DFT results

InGaB2N4 (#121); r2SCAN meta-GGA; softest optical mode frequency at q = 0 (negative if unstable) 209.2 1/cm; average high-frequency dielectric constant 5.868; directionally averaged long-wavelength refractive index 2.422; signed birefringence (nε − nω) 0.112
CaSrSb2As2 (#6), using the BaSrSb2As2 cell parameters; DFT (PBEsol); mean nearest-neighbour distance 2.919 angstrom; average nearest-neighbor distance at the 10-coordinate Ca site 3.354 angstrom
β-gallium mononitride; PET-OMat-S (machine-learned potential); mean phonon thermal conductivity κph at a temperature of 300 K 186.5 W/mK; average κL at room temperature (isotopically pure) 265.9 W/mK [measured: GaN (hexagonal, P63mc): thermal conductivity = 210 W/(m K)]
Ti4PtAg intermetallic (#123); r2SCAN meta-GGA; density of states within about 0.2 eV of the Fermi energy 0.547 states/eV per atom
CsRbLi2Zn2O4 (#21); r2SCAN+D3(BJ)-ATM; average high-frequency dielectric constant 3.424; directionally averaged long-wavelength refractive index 1.851
davemaoite (monocalcium silicate) (#221), under uniaxial strain of -1% in the [001] direction; HSE06+BSE; refractive index n at 589 nm with electron-hole interaction 1.965 [measured: unstrained CaSiO3 (wollastonite, P-1): refractive index = 1.63 (at 589 nm, single value)]
Nb4CN (#164); DFT (PBEsol); basal-plane resistivity scaling figure of merit (ρ0λ) 12.45 10⁻¹⁶ Ω m²; ρ0 × λ (∥ c) 11.14 10⁻¹⁶ Ω m²; Voigt-Reuss-Hill Poisson ratio ν_VRH 0.294; polycrystalline P-wave velocity 7.016 km s⁻¹; shear sound speed (polycrystalline) 3.793 km s⁻¹; Debye temperature derived from elastic moduli 527.6 K
NaZrAsO5 (#15); HSE06 hybrid DFT; softest optical mode frequency at q = 0 (negative if unstable) 54.04 1/cm
sodium lithium cadmium oxide (NaLiCdO2) (#156), +1.5% biaxial strain parallel to (11-20); r2SCAN meta-GGA; volume per atom 12.6 Å³/atom
lanthanum gallium iron oxide (La2GaFeO6) (#148); HISS (remark: not the ground state); volume per atom 11.8 Å³/atom
scandium hafnium selenide (Sc2HfSe4) (#65), using the Sc2HfS4 cell parameters; r2SCAN meta-GGA; softest optical mode frequency at q = 0 (negative if unstable) 87.21 1/cm
SrMgAg intermetallic (#129); DFT (PBEsol); softest optical mode frequency at q = 0 (negative if unstable) 70.23 1/cm; ab-plane electron-phonon resistivity at room temperature 10.76 uOhm cm; c-axis electron-phonon resistivity at room temperature 27.24 uOhm cm; EPC constant λ 0.293; electron MFP at room temperature 11.79 nm
Pd2InTi intermetallic (#123); r2SCAN meta-GGA; density 9.334 g/cm^3; mean nearest-neighbour distance 2.741 angstrom; a 3.249 angstrom; c lattice constant 6.329 angstrom; average nearest-neighbor distance at the 8-coordinate Ti site 2.688 angstrom
iron digermanide (FeGe2) (#140), under an applied pressure of 6 GPa; HSE06 hybrid DFT; theoretical band gap 0.00 eV [measured: FeGe2 (I4/mcm) at ambient pressure: band gap = 0 eV (metallic, no gap)]
BaPH (R3m); r2SCAN meta-GGA; ΔHf -0.91 eV/atom
hafnium zirconium platinum nitride (HfZr3Pt2N2) (#156); vdW-DF-cx; density of states within about 0.2 eV of the Fermi energy 0.741 states/eV per atom
NOF (P212121), at 3 GPa; r2SCAN+D3(BJ); volume per atom 11.4 Å³/atom
RuRh4Ga5 intermetallic (#123); r2SCAN meta-GGA (remark: doubtful); softest optical mode frequency at q = 0 (negative if unstable) 55.36 1/cm
Ti3MoAl2C2 (P3m1); HSE06 hybrid DFT; elastic constant C33 318.7 GPa; elastic constant C44 137.6 GPa; Voigt-Reuss-Hill Poisson ratio ν_VRH 0.180; polycrystalline P-wave velocity 8.432 km s⁻¹; shear sound speed (polycrystalline) 5.266 km s⁻¹; Debye temperature derived from elastic moduli 726.6 K
Ag2AuZn3 intermetallic (#166); MACE-MPA-0 (machine-learned potential); bulk elastic modulus 88 GPa
Sr2Pt2Al (Immm); SCAN (remark: doubtful: it includes the strain energy of another functional's geometry); ΔHf -1.06 eV/atom
rubidium lanthanum bismuth sulfide (Rb2LaBiS4) (#10); r2SCAN+SOC; ΔHf -1.52 eV/atom
MgCd2Sn intermetallic (#123); PET-OMAD-S (machine-learned potential); volume per atom 21.9 Å³/atom
HgCd3SSe3 (#8); r2SCAN meta-GGA; theoretical band gap 0.61 eV